{"formula": "orthorhombic MgSiN2", "xc": "HSE06@PBE", "calculated direct gap E_g,dir [eV]": 5.937, "measured": "MgSiN2 (Pna21): smallest direct gap 6.35 eV (film, optical transmittance)"}
{"formula": "FeNi3ZnAl3(110)", "sg": "P4mm, tetragonal", "case": "10.3 Å thick", "xc": "PBE", "density of electronic states g(E) within roughly 0.2 eV on either side of the Fermi level [states/eV per atom]": 0.663, "degree of spin polarisation around E_F [%]": -16.80, "highest spin magnetic moment among all atomic sites [Bohr magnetons]": 2.038}
{"formula": "SnSSe", "sg": "C2/m, monoclinic", "case": "2D sheet, 2-layer", "xc": "PBE+D3(BJ)", "ionization energy [eV]": 6.15}
{"formula": "BaPtSi3(100)", "sg": "I4mm, tetragonal", "case": "6.6 Å thick", "xc": "WC", "remark": "doubtful: it includes the strain energy of another functional's geometry", "E_surf [J/m²]": 1.07}
{"formula": "ordered Sb2Se1.5S1.5", "sg": "Pmn21, orthorhombic", "xc": "PBE+D3(BJ)", "calculated density [g/cm^3]": 5.442, "mean nearest-neighbour distance [Å]": 2.601, "lattice constant a [Å]": 3.917, "unit-cell parameter b [Å]": 11.48, "cell length c [Å]": 11.13, "average nearest-neighbor distance for selenium atoms [Å]": 2.695}
{"formula": "SrZrN2", "sg": "R-3m, rhombohedral", "case": "neutral Sr monovacancy (V_Sr), 28-atom supercell", "xc": "revPBE", "remark": "doubtful: the moment doesn't fit the electron count, so bands are partly filled on this k-mesh", "calculated widest band gap in the vicinity of the Fermi level [eV]": 0.760, "calculated gap between the highest occupied and lowest unoccupied levels [eV]": 0.000}
{"formula": "B2 KCl", "sg": "Pm-3m", "case": "(110) surface, 7.9 Å film", "xc": "PBE0@PBE", "calculated band gap E_g [eV]": 6.16, "measured": "bulk KCl (phase not stated): band gap 8.5 eV (77 K)"}
{"formula": "ordered Zr0.5Hf2.5CN2", "sg": "C2/m, monoclinic", "xc": "PBEsol", "calculated band gap E_g [eV]": 0.00}
{"formula": "YScIn2N4", "sg": "C2/m, monoclinic", "xc": "PBEsol", "mean atomic volume [Å3/atom]": 12.6}
{"formula": "WC-type NbN", "sg": "P-6m2", "case": "(11-20) surface, 7.3 Å film", "xc": "PBE", "electron work function [eV]": 3.62, "measured": "NbN (phase not stated): work function 3.92 eV"}
{"formula": "Y3InN4", "sg": "Pmmm", "xc": "GW (G₀W₀@PBE)", "calculated band gap E_g [eV]": 1.33}
{"formula": "TiGeSi(100)", "sg": "C2/c, monoclinic", "case": "4.2 Å thick", "xc": "PBE", "density of electronic states g(E) within roughly 0.2 eV on either side of the Fermi level [states/eV per atom]": 0.673}
{"formula": "ordered In0.8Ga0.2P0.4As0.6", "sg": "Cm, monoclinic", "xc": "PBE", "lattice constant a [Å]": 7.361, "unit-cell parameter b [Å]": 4.250, "cell length c [Å]": 17.54}
{"formula": "H2P2ZrO6", "sg": "P-3m1", "case": "sheet, 2 layers", "xc": "HSE06", "calculated band gap E_g [eV]": 6.11}
{"formula": "WGeSi", "sg": "Cm", "case": "(010) surface, 6.9 Å film", "xc": "PBEsol", "E_surf [J/m²]": 2.19}
{"formula": "ordered W0.5Mo0.5N", "sg": "P3m1, trigonal", "case": "Sb incorporated on the Mo sublattice (Sb_Mo), 25% Sb doping", "xc": "PBE", "remark": "doubtful: the average over energy may be far from the value at the Fermi level itself, and can even change the other way", "density of electronic states g(E) within roughly 0.4 eV on either side of the Fermi level [states/eV per atom]": 0.557}
{"formula": "Ta2VOs", "sg": "Fm-3m, cubic", "xc": "PW91", "density of electronic states g(E) within roughly 0.4 eV on either side of the Fermi level [states/eV per atom]": 0.666}
{"formula": "WP2(010)", "sg": "Cmc21, orthorhombic", "case": "11.1 Å thick", "xc": "PBEsol", "mean nearest-neighbour distance [Å]": 2.274, "slab thickness d between the centres of the outermost atoms [Å]": 10.15, "shortest interatomic distance d_min [Å]": 2.145}
{"formula": "Ti4CN3", "sg": "R-3m", "case": "neutral Ti vacancy (next to 3 C and 3 N), 32-atom cell, from the pure elements", "xc": "r2SCAN", "remark": "doubtful: it includes the strain energy of another functional's geometry", "formation energy E_f [eV]": 5.38}
{"formula": "4H-SnSe2", "case": "2D sheet, 1 monolayer", "xc": "PBE", "ionization energy [eV]": 5.94}
{"formula": "zinc-blende CdSe", "sg": "F-43m", "case": "(110) surface, 6.6 Å film", "xc": "revPBE", "CBM depth below vacuum [eV]": 4.04, "measured": "CdSe (wurtzite, P63mc): electron affinity 4.95 eV (300 K)"}
{"formula": "hcp Pd(0001)", "sg": "P63/mmc, hexagonal", "case": "4.6 Å thick", "xc": "optB86b-vdW", "calculated band gap E_g [eV]": 0.00, "measured": "bulk Pd (phase not stated): band gap 0 eV (a metal, no gap)"}
{"formula": "chalcopyrite CuInS2", "case": "Sn incorporated on the In sublattice (Sn_In), on 1 of 8 sublattice sites", "xc": "r2SCAN", "lattice constant a [Å]": 5.537, "cell length c [Å]": 11.17, "mean dopant–neighbour distance over the 4 closest atoms [Å]": 2.598, "relative change in mean atomic volume [%]": 0.903}
{"formula": "ε-InSe", "case": "2D sheet, 1 monolayer", "xc": "PBE+D3(BJ)", "cleavage energy [J/m²]": 0.31}